Simulation summary

[r²SCAN+rVV10] Ca5SnS6 in P-3m1, (0001) surface: surface energy = 0.31 J/m2
[r²SCAN] Co8Ir15Zn9 in P-6m2: density = 15.37 g/cm³, energy above competing phases = 57 meV/atom, cohesive energy = 5.01 eV/atom, states at Fermi level = 0.53 per eV per atom
[r²SCAN] Mo2AuN in P-3m1: density = 12.56 g/cm³, energy above competing phases = 77 meV/atom, cohesive energy = 5.05 eV/atom, states at Fermi level = 0.64 per eV per atom
[r²SCAN] Mg3Pt5B(10-10) in P63/mcm (remark: perhaps lowered by a distortion): surface energy = 1.12 J/m2
[r²SCAN] K3LaF6 in P21/c: volume = 19.8 Å³/atom
[r²SCAN+rVV10] CsOsO4 in Pbcn: net magnetic moment = 0.00 μB/atom
[r²SCAN] SrPd3Se4 in Pm-3n, neutral V_Se, Se-rich chemical potentials: formation energy = 2.30 eV
[HSE06] Ba4AgCu3S4F4 in P-42m: net magnetic moment = 0.00 μB/atom
[r²SCAN+rVV10] ZnSe in Pm-3n: density = 4.27 g/cm³, energy above competing phases = 179 meV/atom, cohesive energy = 2.84 eV/atom; vs experimental value: ZnSe (F-43m): cohesive energy = 2.58 eV per atom (heats of formation); ZnSe (zincblende, F-43m): density = 5.27 g/cm³
[r²SCAN] Co2O3 in Pbcn: volume = 8.2 Å³/atom
[r²SCAN] Rb2Ba3Mo3Re2O20 in I41/a: formation energy = -2.46 eV/atom
[DD-r²SCANH with spin-orbit coupling] CuAl2PN4 in I-4: excess of the least direct gap over the band gap by DD-r2SCANH = 0.54 eV
[r²SCAN] ordered Ba0.5Sr4Ca0.5Si2Se4 in Pmn21: volume = 30.1 Å³/atom
[r²SCAN+rVV10] Na12Fe12Te7SeO48 in R-3: net magnetic moment = 0.00 μB/atom
[TASK] ordered Ba0.2Sr0.8Te in C2/m: calculated excess of the least direct gap over the band gap in TASK = 0.46 eV
[r²SCAN+rVV10] Ga2GeSe4(001) in P21: surface energy = 0.15 J/m2
[r²SCAN+rVV10] Cs2TiO3 in Cmcm: bulk modulus = 40 GPa
[r²SCAN] BaSc2TiRu2Ge in P4/nmm: net magnetic moment = 0.00 μB/atom
[r²SCAN] Pd2PtS in Cmcm: volume = 16.0 Å³/atom
[HSE06] KCu3S2 in C2/m: calculated band gap = 1.53 eV; vs experimental value: band gap = 1.46 eV (powder, UV-vis absorption)
[r²SCAN] NaAgZnGeO4 in I-4: formation energy = -1.52 eV/atom
[r²SCAN+rVV10] SrY2Al2Ge2Te3(111) in Cm: surface energy = 0.65 J/m2
[r²SCAN+rVV10] Ba2In5As5 in Pnma: net magnetic moment = 0.00 μB/atom
[r²SCAN+rVV10] Pb2TeF2 in I4/mmm: formation energy = -1.68 eV/atom
[r²SCAN+rVV10] BaLa3SbTe3 in R3m: formation energy = -1.84 eV/atom
[PET-OMat corrected by r²SCAN, by classical dynamics] Sc4Nb4F27 in P-1, element: F, temperature: 800, vacancies: 2: log10 of F's tracer diffusion coefficient (or its upper limit) at 800 K with 2% of its sites empty, in dynamics under a potential corrected by DFT = -6.10 cm²/s, log10 of F's ionic conductivity (or its upper limit) at 800 K with 2% of its sites empty, in dynamics under a potential corrected by DFT = -1.14 S/cm, activation energy of F's diffusion with 2% of its sites empty, in dynamics under a potential corrected by DFT = 0.41 eV
[r²SCAN+rVV10] ThMo6Se3S5 in R3: volume = 19.1 Å³/atom
[derived from HSE06, and from the study of doping limits (r²SCAN, against HSE06's band edges)] ZnAlAsS in Cc: span between the two doping limits = 1.25 eV
[r²SCAN] LaCo2B2 in I4/mmm: volume = 13.2 Å³/atom
[r²SCAN] Na2Mo3Se4 in P-1: volume = 20.9 Å³/atom
[r²SCAN] PdOsSbTe3 in P21: volume = 24.2 Å³/atom
[a Pourbaix diagram (r²SCAN, with tabulated energies of ions and oxides)] Sr2Bi3FeO12 in P-31m, pH: 7: driving force to decompose in water at pH 7 and 1.23 V = 0.16 eV per atom, share of its atoms other than O and H that dissolve or leave as gas at pH 7 and 1.23 V = 33 %, volume of the solids with oxygen that it turns into at pH 7 and 1.23 V, over its own = 0.6